{"formula": "CSV2", "sg": "P63/mmc", "xc": "r2SCAN meta-GGA", "DOS within ~0.2 eV of E_F [states/eV per atom]": 0.648, "modulus of rigidity (Hill average) [GPa]": 113.2, "Young's modulus (Voigt–Reuss–Hill average) [GPa]": 286.4, "C11 [GPa]": 330.8, "C12 [GPa]": 102.7, "C13 [GPa]": 156.9}
{"formula": "CuFO", "sg": "C2/m", "xc": "rVV10", "DOS within ~0.2 eV of E_F [states/eV per atom]": 0.450, "spin polarisation near the Fermi level [%]": -10.24, "highest spin moment of any atom [μB]": 0.368}
{"formula": "BiHfMg2O6", "sg": "R3", "case": "under biaxial strain of +1.2% in the (0001) plane", "xc": "rSCAN", "DOS within ~0.2 eV of E_F [states/eV per atom]": 0.486}
{"formula": "SeSn2Te", "sg": "Pmn21", "case": "keeping the Ge2SeTe lattice", "xc": "DFT-LDA", "DOS within ~0.2 eV of E_F [states/eV per atom]": 0.076}
{"formula": "IrNi2PtW2", "sg": "P4mm", "case": "keeping the W2CoPtNi2 lattice", "xc": "r2SCAN meta-GGA", "remark": "doubtful", "DOS within ~0.2 eV of E_F [states/eV per atom]": 0.911}
{"formula": "MgPd2Y3", "sg": "P4/mmm", "case": "keeping the Y3Pd2Al lattice", "xc": "HSE06 hybrid DFT", "DOS within ~0.2 eV of E_F [states/eV per atom]": 0.680}
{"formula": "NbS6Sn2", "sg": "P-31m", "xc": "rev-vdW-DF2", "DOS within ~0.2 eV of E_F [states/eV per atom]": 0.261}
{"formula": "Au3Cd", "sg": "I4/mmm", "xc": "HSE06 hybrid DFT", "DOS within ~0.2 eV of E_F [states/eV per atom]": 0.246, "average Fermi velocity [10⁵ m/s]": 15.48}
{"formula": "IrNiPt", "sg": "Imma", "case": "at p = 4.5 GPa", "xc": "HSE06 hybrid DFT", "DOS within ~0.2 eV of E_F [states/eV per atom]": 1.001}
{"formula": "MoCoCu2", "sg": "P4/mmm", "xc": "MS1", "DOS within ~0.2 eV of E_F [states/eV per atom]": 0.937, "average Fermi velocity [10⁵ m/s]": 2.753, "spin polarisation near the Fermi level [%]": 17.79, "highest spin moment of any atom [μB]": 1.476}
{"formula": "Al3Hf3Pd2", "sg": "P-62m", "case": "keeping the Hf3Pd2In3 lattice", "xc": "HSE03", "DOS within ~0.2 eV of E_F [states/eV per atom]": 0.487}
{"formula": "AuBiCa", "sg": "P63mc", "case": "under biaxial strain of +3% in the (0001) plane", "xc": "HSE06 hybrid DFT", "DOS within ~0.2 eV of E_F [states/eV per atom]": 0.052}
{"formula": "Pd2PtYb", "sg": "P4/mmm", "case": "under biaxial strain of -0.8% in the (001) plane", "xc": "r2SCAN+D3(BJ)-ATM", "remark": "doubtful: the average over energy may be far from the value at the Fermi level itself, and can even change the other way", "DOS within ~0.2 eV of E_F [states/eV per atom]": 4.404}
{"formula": "RuCoAg2Al6", "sg": "P3m1", "case": "-3.6% biaxial strain in the (10-10) plane", "xc": "DFT (PBEsol)", "DOS within ~0.2 eV of E_F [states/eV per atom]": 0.351, "E(ε) − E(0) [meV atom⁻¹]": 32.86, "average in-plane normal stress (+ tensile, − compressive) [GPa]": -9.588}
{"formula": "AlFe3Ti2", "sg": "P4/mmm", "case": "+3% [001] uniaxial strain", "xc": "r2SCAN meta-GGA", "DOS within ~0.2 eV of E_F [states/eV per atom]": 0.838, "E(ε) − E(0) [meV atom⁻¹]": 10.13, "stress along the uniaxial loading direction (positive for tension) [GPa]": 9.114}
{"formula": "Ta7Mo", "sg": "I4/mmm", "xc": "vdW-DF-C09", "DOS within ~0.2 eV of E_F [states/eV per atom]": 1.212}
{"formula": "cubic perovskite FeO3Sr", "case": "under biaxial strain of -1% in the (111) plane", "xc": "HSE06 hybrid DFT", "DOS within ~0.2 eV of E_F [states/eV per atom]": 0.067, "spin polarisation near the Fermi level [%]": 100, "highest spin moment of any atom [μB]": 3.664, "experiment": "unstrained FeO3Sr (cubic perovskite, Pm-3m): ordered moment = 2.7 μB (for Fe, 77 K, stoichiometric, helical order)"}
{"formula": "Pd2Si", "sg": "P-62m", "xc": "DFT-LDA", "DOS within ~0.2 eV of E_F [states/eV per atom]": 0.210}
{"formula": "PtAg3", "sg": "I4/mmm", "xc": "HSE06 hybrid DFT", "DOS within ~0.2 eV of E_F [states/eV per atom]": 0.226, "average Fermi velocity [10⁵ m/s]": 11.84, "modulus of rigidity (Hill average) [GPa]": 38.36, "Young's modulus (Voigt–Reuss–Hill average) [GPa]": 104.2, "C11 [GPa]": 153.0, "C12 [GPa]": 102.4}
{"formula": "Mo2Au", "sg": "I4/mmm", "xc": "DFT-LDA", "DOS within ~0.2 eV of E_F [states/eV per atom]": 0.727, "average Fermi velocity [10⁵ m/s]": 5.594}
{"formula": "Ca2FeMoO6", "sg": "Fm-3m", "xc": "r2SCAN meta-GGA", "DOS within ~0.2 eV of E_F [states/eV per atom]": 0.162, "spin polarisation near the Fermi level [%]": -100, "highest spin moment of any atom [μB]": 3.929, "experiment": "Ca2FeMoO6 (P21/c): ordered moment = 4 μB (for Fe, neutron diffraction)"}
{"formula": "Al3Mo2", "sg": "I4/mmm", "case": "under biaxial strain of -1.2% in the (001) plane", "xc": "rSCAN", "DOS within ~0.2 eV of E_F [states/eV per atom]": 0.494}
{"formula": "BPt4", "sg": "R-3m", "xc": "r2SCAN meta-GGA", "DOS within ~0.2 eV of E_F [states/eV per atom]": 0.605}
{"formula": "BiBr2I", "sg": "P63/mmc", "xc": "r2SCAN meta-GGA", "remark": "doubtful", "DOS within ~0.2 eV of E_F [states/eV per atom]": 0.837}